Calculated properties

DFT (PBEsol) gives B1 SrSe a ρ of 4.624 g/cm^3, a nearest-neighbor distance averaged over all atoms of 3.104 angstrom, a unit-cell parameter a of 6.209 angstrom and an average Se-site bond length (6 nearest neighbors) of 3.104 angstrom. Measurements on it find a density of 4.53 g/cm³ (NaCl type, calculated (X-ray) density) and a = 6.23 Å (cF8).
DFT (PBEsol) predicts that rhombohedral LaOF (R-3m) has a ρ of 6.183 g/cm^3, a nearest-neighbor distance averaged over all atoms of 2.442 angstrom, a unit-cell parameter a of 4.016 angstrom, a unit-cell edge length c of 20.07 angstrom and an average La-site bond length (8 nearest neighbors) of 2.482 angstrom. Experiment gives it a = 4.051, c = 20.213 Å (β). Experiment gives LaOF (phase not stated) a density of 6.02 g/cm³.
DFT (PBEsol) gives BaSn (Cmcm) a ρ of 5.580 g/cm^3, a nearest-neighbor distance averaged over all atoms of 3.272 angstrom, a unit-cell parameter a of 5.265 angstrom, a b-axis length of 12.49 angstrom, a unit-cell edge length c of 4.633 angstrom and an average Sn-site bond length (2 nearest neighbors) of 2.951 angstrom. Experiment gives it a = 5.31, b = 12.485, c = 4.65 Å (on the paper's own axes).
DFT (PBEsol) gives cubic CdSe (F-43m) ([001] axis strained uniaxially by -2.4%) a ρ of 5.654 g/cm^3, a nearest-neighbor distance averaged over all atoms of 2.634 angstrom, a minimum distance from Se to its nearest neighbors of 2.634 angstrom, a maximum distance from Se to its first-shell neighbors of 2.634 angstrom and an average transverse strain of 0.998 %. Experiment gives unstrained CdSe (zincblende, F-43m) a density of 5.74 g/cm³ (300 K).
DFT (PBEsol) predicts that SrCaF4 (P4/mmm) has a ρ of 3.850 g/cm^3, a nearest-neighbor distance averaged over all atoms of 2.400 angstrom, an average bond length from Ca to its 8 closest atoms of 2.386 angstrom and an average bond length from Sr to its 8 closest atoms of 2.466 angstrom.
r2SCAN meta-GGA predicts that Sr3LaBi2 (Immm) has a ρ of 5.912 g/cm^3, a nearest-neighbor distance averaged over all atoms of 3.443 angstrom, a unit-cell parameter a of 4.981 angstrom, a b-axis length of 5.129 angstrom, a unit-cell edge length c of 18.02 angstrom and an average bond length from Sr to its 5 closest atoms of 3.583 angstrom.
DFT (PBEsol) predicts that Ga2NP (P3m1) has a ρ of 4.934 g/cm^3, a nearest-neighbor distance averaged over all atoms of 2.064 angstrom, a unit-cell parameter a of 3.503 angstrom, a unit-cell edge length c of 5.841 angstrom and an average distance from the Ga site to its first coordination shell of 2.059 angstrom.
DFT (PBEsol) predicts that In2AlP2Sb (I-4m2) has a ρ of 4.649 g/cm^3, a nearest-neighbor distance averaged over all atoms of 2.525 angstrom, a unit-cell parameter a of 4.209 angstrom, a unit-cell edge length c of 17.76 angstrom and an average In-site bond length (4 nearest neighbors) of 2.657 angstrom.
DFT (PBEsol) predicts that bcc W (-3% (001) biaxial strain) has a ρ of 20.19 g/cm^3, a nearest-neighbor distance averaged over all atoms of 2.700 angstrom, a minimum distance from W to its nearest neighbors of 2.700 angstrom, a maximum distance from W to its first-shell neighbors of 2.700 angstrom and a lattice strain perpendicular to the (001) planes of 2.515 %. Experiment gives unstrained W (Im-3m) a density of 19.3 g/cm³ (bulk).
DFT (PBEsol) predicts that MgCuO2 (P-4m2) has a ρ of 4.686 g/cm^3, a nearest-neighbor distance averaged over all atoms of 1.955 angstrom, a unit-cell parameter a of 3.601 angstrom, a unit-cell edge length c of 3.275 angstrom and an average Cu-site bond length (4 nearest neighbors) of 1.928 angstrom.
DFT (PBEsol) predicts that 3C-SiC (-0.5% (001) biaxial strain) has a ρ of 3.224 g/cm^3, a nearest-neighbor distance averaged over all atoms of 1.886 angstrom, a minimum distance from Si to its nearest neighbors of 1.886 angstrom, a maximum distance from Si to its first-shell neighbors of 1.886 angstrom and a lattice strain perpendicular to the (001) planes of 0.354 %. As measured, unstrained SiC (β (3C), F-43m) has a density of 3.21 g/cm³ (293 K).
DFT (PBEsol) predicts that InB3P4 (P-43m) has a ρ of 3.855 g/cm^3, a nearest-neighbor distance averaged over all atoms of 2.088 angstrom, a unit-cell parameter a of 4.888 angstrom, an average bond length from In to its 4 closest atoms of 2.344 angstrom and an average bond length from B to its 4 closest atoms of 2.052 angstrom.
DFT (PBEsol) predicts that antiperovskite Ni3InN has a ρ of 9.091 g/cm^3, a nearest-neighbor distance averaged over all atoms of 2.068 angstrom, a unit-cell parameter a of 3.819 angstrom and an average Ni-site bond length (2 nearest neighbors) of 1.909 angstrom. Measurements on it find a = 3.845 Å (powder diffraction).
r2SCAN meta-GGA predicts that Na2HgS2 (I4/mmm) has a ρ of 4.005 g/cm^3, a nearest-neighbor distance averaged over all atoms of 2.535 angstrom, a unit-cell parameter a of 4.053 angstrom, a unit-cell edge length c of 15.68 angstrom and an average distance from the S site to its first coordination shell of 2.317 angstrom.
DFT (PBEsol) gives NaScS2 (R-3m) a ρ of 2.789 g/cm^3, a nearest-neighbor distance averaged over all atoms of 2.642 angstrom, a unit-cell parameter a of 3.723 angstrom, a unit-cell edge length c of 19.65 angstrom and an average Sc-site bond length (6 nearest neighbors) of 2.576 angstrom. In experiments on it, a = 3.751, c = 19.744 Å (α-NaFeO2 type).
DFT (PBEsol) gives rock-salt LiCl (Fm-3m) a ρ of 2.170 g/cm^3, a nearest-neighbor distance averaged over all atoms of 2.531 angstrom, a unit-cell parameter a of 5.063 angstrom and an average Li-site bond length (6 nearest neighbors) of 2.531 angstrom. Measurements on LiCl (Fm-3m) find a density of 2.068 g/cm³ (rock salt, 295 K, X-ray density) and a = 5.14 Å (rock-salt, 323 K, salt in PDMS foam, dry N2, partly dehydrated, in situ XRD).
DFT (PBEsol) predicts that WVN2 (P-6m2) has a ρ of 11.74 g/cm^3, a nearest-neighbor distance averaged over all atoms of 2.106 angstrom, a unit-cell parameter a of 2.805 angstrom, a unit-cell edge length c of 5.456 angstrom and an average W-site bond length (6 nearest neighbors) of 2.141 angstrom.
DFT (PBEsol) predicts that CaGa2 (R-3m) has a ρ of 4.187 g/cm^3, a nearest-neighbor distance averaged over all atoms of 2.779 angstrom, a unit-cell parameter a of 3.730 angstrom and an average Ga-site bond length (3 nearest neighbors) of 2.629 angstrom.
DFT (PBEsol) predicts that ZnO (F-43m) (+2.25% biaxial strain in the (001) plane) has a ρ of 5.693 g/cm^3, a nearest-neighbor distance averaged over all atoms of 1.977 angstrom, a minimum distance from Zn to its nearest neighbors of 1.977 angstrom, a maximum distance from Zn to its first-shell neighbors of 1.977 angstrom and a lattice strain perpendicular to the (001) planes of -3.642 %. In the lab, unstrained ZnO (P63mc) shows a density of 5.6 g/cm³ (pigment).
DFT (PBEsol) predicts that Ta2MoN3 (P-6) has a ρ of 12.55 g/cm^3, a nearest-neighbor distance averaged over all atoms of 2.060 angstrom, a unit-cell parameter a of 5.149 angstrom, a unit-cell edge length c of 2.881 angstrom and an average Mo-site bond length (6 nearest neighbors) of 2.146 angstrom.
r2SCAN meta-GGA predicts that CaSn2Sb2 (P-3m1) has a ρ of 5.381 g/cm^3, a nearest-neighbor distance averaged over all atoms of 3.082 angstrom, a unit-cell parameter a of 5.299 angstrom, a unit-cell edge length c of 6.612 angstrom and an average Sn-site bond length (4 nearest neighbors) of 3.063 angstrom.
DFT (PBEsol) gives cubic Li2S a ρ of 1.688 g/cm^3, a nearest-neighbor distance averaged over all atoms of 2.449 angstrom, a unit-cell parameter a of 5.655 angstrom and an average S-site bond length (8 nearest neighbors) of 2.449 angstrom. When Li2S (Fm-3m) is measured, the density is 1.64 g/cm³ (cubic, 298 K) and a = 5.72 Å (anti-fluorite, 298 K).
DFT (PBEsol) gives RbW (Pm-3m) a ρ of 9.498 g/cm^3, a nearest-neighbor distance averaged over all atoms of 3.127 angstrom, an average bond length from Rb to its 8 closest atoms of 3.127 angstrom and an average bond length from W to its 8 closest atoms of 3.127 angstrom.
DFT (PBEsol) predicts that half-Heusler MgPtSb has a ρ of 9.169 g/cm^3, a nearest-neighbor distance averaged over all atoms of 2.717 angstrom, a unit-cell parameter a of 6.275 angstrom and an average Pt-site bond length (8 nearest neighbors) of 2.717 angstrom. Experiment gives it a = 6.263 Å (filled zincblende type).
DFT (PBEsol) predicts that RbW3 (Fm-3m) has a ρ of 14.88 g/cm^3, a nearest-neighbor distance averaged over all atoms of 2.847 angstrom, a unit-cell parameter a of 6.576 angstrom, an average bond length from Rb to its 8 closest atoms of 2.847 angstrom and an average bond length from W to its 8 closest atoms of 2.847 angstrom.
DFT (PBEsol) gives Ga4PN3 (P-43m) a ρ of 5.479 g/cm^3, a nearest-neighbor distance averaged over all atoms of 2.032 angstrom, a unit-cell parameter a of 4.742 angstrom, an average bond length from P to its 4 closest atoms of 2.213 angstrom and an average bond length from N to its 4 closest atoms of 2.006 angstrom.
DFT (PBEsol) predicts that NaLi5Sb2 (P3m1) has a ρ of 2.992 g/cm^3, a nearest-neighbor distance averaged over all atoms of 2.758 angstrom, a unit-cell parameter a of 4.718 angstrom, a unit-cell edge length c of 8.673 angstrom, an average bond length from Na to its 9 closest atoms of 3.112 angstrom and an average bond length from Li to its 9 closest atoms of 2.980 angstrom.
DFT (PBEsol) gives TiZrC2 (I41/amd) a ρ of 5.949 g/cm^3, a nearest-neighbor distance averaged over all atoms of 2.203 angstrom, a unit-cell parameter a of 4.507 angstrom, a unit-cell edge length c of 8.966 angstrom and an average Ti-site bond length (6 nearest neighbors) of 2.231 angstrom.
DFT (PBEsol) gives Ta3NbC4 (P4/mmm) a ρ of 12.93 g/cm^3, a nearest-neighbor distance averaged over all atoms of 2.213 angstrom, a unit-cell parameter a of 3.144 angstrom, a unit-cell edge length c of 8.879 angstrom and an average Nb-site bond length (6 nearest neighbors) of 2.225 angstrom.
DFT (PBEsol) gives NbMo2 (I4/mmm) a ρ of 9.854 g/cm^3, a nearest-neighbor distance averaged over all atoms of 2.730 angstrom, a unit-cell parameter a of 3.169 angstrom, a unit-cell edge length c of 9.560 angstrom and an average Mo-site bond length (8 nearest neighbors) of 2.740 angstrom.
DFT (PBEsol) predicts that VB2 (R-3m) has a ρ of 4.911 g/cm^3, a nearest-neighbor distance averaged over all atoms of 1.869 angstrom, a unit-cell parameter a of 2.920 angstrom, a unit-cell edge length c of 19.93 angstrom and an average V-site bond length (10 nearest neighbors) of 2.247 angstrom. Experimentally, VB2 (P6/mmm) has a density of 5 g/cm³ (specific gravity).
DFT (PBEsol) predicts that RuPtAgTi (F-43m) has a ρ of 12.51 g/cm^3, a nearest-neighbor distance averaged over all atoms of 2.690 angstrom, a unit-cell parameter a of 6.213 angstrom and an average Ti-site bond length (8 nearest neighbors) of 2.690 angstrom.